We ran rev-vdW-DF2 on Au2Nb (space group P6/mmm, hexagonal) and found that its formation energy is -0.17 eV per atom.
We ran RPBE on 1T-TiTe2 (space group P-3m1) (remark: it relaxed far from the starting structure) and found that its lattice constant a is 3.811 angstrom and its unit cell dimension c is 9.180 angstrom. As measured, TiTe2 (P-3m1) has a = 3.777, c = 6.498 Å (diffraction structure refinement).
We ran LAK on half-Heusler BiPdGd and found that its compression modulus is 70 GPa.
We ran BLYP on MgEu9B20O41S2 (space group P6_3/m, hexagonal) and found that its calculated energy band gap is 0.00 eV.
When B3 AlSb is calculated with r2SCAN+rVV10, the static relative permittivity is 11.4. Measurements on it find a static permittivity of 11 (300 K).
When farringtonite (Mg3P2O8) is calculated with HSEsol, the volume is 12.0 Å³ per atom. As measured, it has a volume of 10.99 Å³/atom (diffraction).
When wolframite-type WFeO4 is calculated with revPBE+D3 (remark: D3 may have made this false), the formation energy is -1.72 eV per atom. When it is measured, the formation enthalpy is -1155 kJ/mol (298 K).
We ran RPA on A15 Mo3Al (space group Pm-3n) (on the r2SCAN structure) and found that its formation energy is -0.24 eV per atom.
We ran r²SCAN on alpha-Sr3P2O8 (space group R-3m, rhombohedral) and found that its volume is 12.8 Å³ per atom. In the lab, it shows a volume of 12.76 Å³/atom (diffraction).
When pyrochlore Hf2La2O7 is calculated with rVV10, the volume is 14.6 Å³ per atom.
We ran r2SCAN+U with independent particles and HSE06's gap, where absorption reaches 1 per μm on Fe2B2O5 (space group P-1, triclinic) (using the r2SCAN+U-optimized structure) (remark: by direct transitions alone, 0.50 eV above the indirect gap) and found that its calculated optical band gap is 4.00 eV. In the lab, it shows a band gap of 3.6 eV (absorption edge from diffuse reflectance).
When α-CdSO4 is calculated with LAK, the volume is 12.4 Å³ per atom. When it is measured, the volume is 12.12 Å³/atom (diffraction).
When Ho2Ba3P4S16 (space group Pbcn, orthorhombic) is calculated with r2SCANh, the lattice constant a is 19.251 angstrom, the unit-cell parameter b is 10.331 angstrom and the unit cell dimension c is 12.669 angstrom. Measurements on it find a = 19.088, b = 10.248, c = 12.565 Å (293 K, diffraction, on the paper's own axes).
When wolframite-type MoMgO4 (space group P2/c, monoclinic) is calculated with RPBE, the formation energy is -2.12 eV per atom. In the lab, MoMgO4 (C2/m) shows a formation enthalpy of -1401.2 kJ/mol (298 K).
We ran optB88-vdW on matlockite-type BaClF and found that its lattice constant a is 4.383 angstrom and its unit cell dimension c is 7.250 angstrom. Experiment gives it a = 4.39, c = 7.23 Å (E0_1 type).
We ran optB88-vdW on Ti2SrBaO6 (space group Fm-3m, cubic) and found that its lattice constant a is 7.931 angstrom.
When scheelite-type SrMoO4 (space group I41/a) is calculated with HSE06+D3, the lattice constant a is 5.368 angstrom and the unit cell dimension c is 11.873 angstrom. When it is measured, a = 5.411, c = 12.056 Å (diffraction).
We ran HSE on C14 Laves phase Fe2Nb and found that its volume is 14.3 Å³ per atom.
We ran QSGW on CsYTe3O8 (space group R-3) (on the r2SCAN structure) and found that its calculated energy band gap is 6.39 eV.
When CuGd2O4 (space group I4/mmm, tetragonal) is calculated with r2SCANh, the formation energy is -2.89 eV per atom.
We ran RPBE on Nb2K4S11 (space group Pca2_1, orthorhombic) and found that its volume is 30.7 Å³ per atom. Measurements on it find a volume of 25.87 Å³/atom (293 K, diffraction).
We ran MACE-MPA-0 (a learned potential that was trained on PBE), at its own relaxed structure and not DFT's on B2 TlBr and found that its volume is 34.0 Å³ per atom. In experiments on it, the volume is 31.52 Å³/atom (diffraction).
We ran optB88-vdW on half-Heusler ZnLiN and found that its lattice constant a is 4.907 angstrom. Experimentally, it has a = 4.877 Å (C1_b, ordered).
When AgGdGe (space group P-62m, hexagonal) is calculated with PBE+D3, the volume is 20.5 Å³ per atom. When it is measured, the volume is 20.92 Å³/atom (diffraction).